First-principles data

At the r²SCAN+rVV10 level, K₄Ag₂Se in I4̄2d, tetragonal shows an elastic shear modulus of 8 GPa and a Young's modulus of 20 GPa.

At the r²SCAN level, a (001) slab of MgZnSnO₄ in I4̄2d, tetragonal shows an IP of 6.1 eV.

According to HSE06, ordered MnTe₀.₀₆₂₅Se₀.₉₃₇₅ in I4̄3m, cubic has a largest atom-resolved magnetic moment of 4.40 Bohr magnetons, a μ0M of 0.00 T and an energetic preference for ferromagnetism over the lowest-lying alternative ordering of -89 meV per magnetic atom.

According to r²SCAN, Th₇Ni₃ in P6₃mc, hexagonal has a volume per atom of 26 Å3/atom. In experiments on Th7Ni3 (P63mc), the volume is 26.23 Å³/atom (diffraction).

At the HSE06 level, Cs₂HfCl₆ in Fm3̄m, cubic shows a computed smallest direct band-gap energy Eg,dir of 5.54 eV. In experiments on Cs2HfCl6 (Fm-3m), the optical gap is 5.6 eV (powder, photoluminescence excitation maximum of the intrinsic 375 nm emission).

According to r²SCAN+rVV10, La₃TiSb₅ in P6₃/mcm, hexagonal has a magnetic moment of 0.0 μB/atom.

According to r²SCAN+rVV10, MgWN₂ in R3m, rhombohedral has a volume per atom of 10 Å3/atom.

At the r²SCAN level, the (211) surface of CaAl3 in Pm-3m shows an E_vac − EF of 3.6 eV.

According to r²SCAN+rVV10, LiPdH in P4/mmm, tetragonal has a heat of formation of -0.4 eV per atom.

At the LDA level, anti-CdI2-type Ti₂O shows a B0 of 211 GPa.

At the r²SCAN+D4 level, Zn₂NCl in P3̄m1, trigonal shows a heat of formation of -0.5 eV per atom.

At the r²SCAN+rVV10 level, monoclinic Sr₂SiO₄ shows a volume per atom of 14 Å3/atom.

According to HSE06, MgCdAlSi₂N₅ in P1, triclinic has a computed VBM–CBM gap of 3.9 eV.

At the HSE06 level, cubic HfO₂ in Fm3̄m, cubic shows a heat of formation of -3.6 eV per atom. In the lab, HfO2 (phase not stated) shows a formation enthalpy of -1094 kJ/mol.

At the the study of a defect in DD-RSH-CAM (with r²SCAN's lattice and size correction) level, a H interstitial defect in Na₂GeO₃ in C2/m, monoclinic shows a Hi donor transition level below the CBM, calculated with DD-RSH-CAM of 1.23 eV, an EA − E_VBM of the defect (DD-RSH-CAM) of 5.85 eV, a distance of the deepest charge transition level from the closer band edge, calculated with DD-RSH-CAM of 1.23 eV and an E_f(H_i⁺) at the VBM (DD-RSH-CAM, relative to H₂ gas) of -3.33 eV.

According to HSE06, Li7BiSe2 in Immm has a computed smallest direct band-gap energy Eg,dir of 1.52 eV and a computed SOC-corrected band gap of 1.39 eV.

According to HSE06, BaPt in Fm3̄m, cubic has a computed VBM–CBM gap of 0.4 eV.

At the r²SCAN level, Y₃PON₄ in I4/mcm, tetragonal shows a magnetic moment of 0.0 μB/atom.

According to r²SCAN, filled β-Mn-type Mo₃Re₂C has an elastic shear modulus of 47 GPa and a Young's modulus of 136 GPa.

According to r²SCAN, beta-TeO₂ in Pbca, orthorhombic has a magnetic moment of 0.0 μB/atom.

At the r²SCAN0 level, Sr₁₆AuZr₇O₃₂ in P1̄, triclinic shows a heat of formation of -3.2 eV per atom.

According to r²SCAN+U+rVV10, GaV₃O₈ in Cm, monoclinic has a B0 of 157 GPa.

According to r²SCAN+U, Mn₃Al₂Ge₃O₁₂ garnet has a volume per atom of 11 Å3/atom.

According to r²SCAN+rVV10, Ba2AgSb in Fm-3m has a density of 5.95 g/cm^3, an E_compound − E_competing phases of 48 meV per atom and an energy of cohesion of 3.47 eV per atom.